r2SCAN+U gives Mn3Al2Ge3O12 (space group Ia-3d) (remark: the magnetic order is undecided) a net spin moment of 0.0 μB/atom.
r2SCAN meta-GGA predicts that BaMg4Si3 (space group P4/mmm) has a net spin moment of 0.0 μB/atom.
r2SCAN meta-GGA gives Ag6ZnAl (space group P-6m2) a net spin moment of 0.0 μB/atom.
r2SCAN meta-GGA predicts that Y3Sc2Rh3 (space group Cmcm) has a net spin moment of 0.0 μB/atom.
r2SCAN meta-GGA gives BaIn2Ge2 (space group P-3m1) a net spin moment of 0.0 μB/atom.
r2SCAN+U+rVV10 predicts that Mn3(SeO3)4 (space group P-1) (remark: the magnetic order is undecided) has a net spin moment of 0.7 μB/atom.
r2SCAN meta-GGA predicts that Ca2Sn3O8 (space group C2/m) has a net spin moment of 0.0 μB/atom.
r2SCAN meta-GGA gives KY(CO3)2 (space group C2/c) a net spin moment of 0.0 μB/atom.
r2SCAN meta-GGA predicts that Ba2CdTe3 (space group Pnma) has a net spin moment of 0.0 μB/atom.
r2SCAN meta-GGA gives SrSm3Mn4O12 (space group Pm) (remark: 4f moments left out) a net spin moment of 0.8 μB/atom.
r2SCAN+U predicts that Co2As2O5 (space group C2/c) has a net spin moment of 0.0 μB/atom.
r2SCAN+rVV10 gives RbErS2 (space group R-3m) (remark: 4f moments left out) a net spin moment of 0.0 μB/atom.
r2SCAN+rVV10 gives ordered CdTe0.25S0.75 (space group Pmn2_1) a net spin moment of 0.0 μB/atom.
r2SCAN meta-GGA gives La2Pd3P4 (space group P-4m2) a net spin moment of 0.0 μB/atom.
HSE06 hybrid DFT gives CsCrV2O7 (space group P2/c) (remark: the magnetic order is undecided) a net spin moment of 0.3 μB/atom.
r2SCAN meta-GGA gives AcGaO3 (space group R-3c) a net spin moment of 0.0 μB/atom.
r2SCAN+rVV10 predicts that YTeBr (space group Pmmn) has a net spin moment of 0.0 μB/atom.
r2SCAN meta-GGA gives α-sodium molybdate a net spin moment of 0.0 μB/atom.
r2SCAN+rVV10 gives Y2TeSe2 (space group Immm) a net spin moment of 0.0 μB/atom.
As measured, Mn3Ge (D0_22, I4/mmm) has a saturation moment per atom of 0.23 μB (298 K, composition Mn3.4Ge). r2SCAN meta-GGA predicts that hexagonal Mn3Ge (space group P63/mmc) has a net spin moment of 0.7 μB/atom.
r2SCAN+U predicts that molybdenum(III) metaphosphate (space group Cc) (remark: the magnetic order is undecided) has a net spin moment of 0.0 μB/atom.
r2SCAN+U predicts that Li2Mn3Si2O8 (space group P1) has a net spin moment of 0.0 μB/atom.
In the lab, CeMnNi4 (F-43m) shows a net moment of 0.823 μB/atom (at 2 K, by magnetisation measurements). r2SCAN meta-GGA gives CeMnNi4 (space group F-43m) a net spin moment of 0.8 μB/atom.
r2SCAN+rVV10 gives Cs4InI5 (space group I4) a net spin moment of 0.0 μB/atom.